Simulation summary

Within LDA+SOC, tetragonal Co1 Sn2 (space group I4/mcm, no. 140) (+1.2% axial strain in the [100] direction) is found to have a D(E) averaged from about 0.2 eV below to about 0.2 eV above E_F of 0.506 states/eV per atom.
Within HSE06, orthorhombic Ag10 Ge1 Si1 (space group Imm2, no. 44) is found to have a D(E) averaged from about 0.4 eV below to about 0.4 eV above E_F of 0.290 states/eV per atom and an energy relative to the composition-weighted average of Ag5Si and Ag5Ge in their P-62m forms of 0.557 meV per atom.
orthorhombic Ge1 Hf1 O8 Ti2 (space group Cmm2, no. 35) was studied in MACE-MPA-0 (machine-learned potential), where its volume equals 11 Å³ per atom.
cubic Mo2 Nb1 V1 (space group F-43m, no. 216) was studied in r2SCAN (remark: doubtful: two programs disagree under PBEsol), where its e-ph coupling constant equals 0.318.
orthorhombic As2 Ga3 Sb1 (space group Cmc21, no. 36) was studied in PBEsol (remark: without LO-TO splitting), where its highest Γ-point phonon frequency equals 256 cm-1.
Within r2SCAN, trigonal Hf2 N2 S1 (space group P-3m1, no. 164) (+2.25% [0001] uniaxial strain, lateral dimensions fixed) is found to have a theoretical E_g (direct) of 2.378 eV.
Within r²SCAN+D3(BJ), monoclinic Ag2 H1 I1 Se1 (space group P21/m, no. 11) (remark: doubtful: it includes the strain energy of another functional's geometry) is found to have an E_form of -0.2 eV per atom.
ZnSiN2 (space group R3m) (+4.5% shear strain between [1-100] and [0001]) was studied in r2SCAN, where its E(ε) − E(0) equals 5.257 meV per atom and its shearing stress equals 3.556 GPa.
orthorhombic Al1 As1 In1 P1 (space group Pmm2, no. 25) (+0.75% axial strain in the [001] direction) was studied in HSE06, where its wavenumber of the lowest-lying optical phonon at the Brillouin zone centre (negative if imaginary) equals 51.82 cm-1.
In experiments on CaTe (Fm-3m), the optical gap is 4.1 eV. CsCl-type CaTe was studied in HSE06, where its theoretical electronic band gap equals 0.4 eV.
Within SevenNet-0 (machine-learned potential), rhombohedral In1 O2 Rb1 (space group R-3m, no. 166) (+3% axial strain in the [0001] direction) is found to have an E(ε) − E(0) of 5.841 meV per atom and a uniaxial stress (tension positive) of 3.850 GPa.
PbSn2ZnSe3S (space group Cm) was studied in PBEsol (remark: doubtful), where its average electronic part of the relative permittivity equals 14.65 and its directionally averaged long-wavelength refractive index equals 3.828.
rhombohedral As3 Co4 P1 S3 Se1 (space group R3, no. 146) was studied in HSE06, where its theoretical electronic band gap equals 1.8 eV.
rhombohedral Al7 Ga1 N4 Sb4 (space group R3m, no. 160) was studied in PBEsol, where its E_form equals -0.5 eV per atom.
Within HSE06, tetragonal As1 Ba1 Fe2 Sb1 (space group I4mm, no. 107) (remark: doubtful: a missing or small moment may come from starting with too little spin, or none) is found to have a volume of 21 Å³ per atom.
Within AM05, rhombohedral Al1 In4 P1 Sb4 (space group R3m, no. 160) is found to have an E_form of -0.1 eV per atom.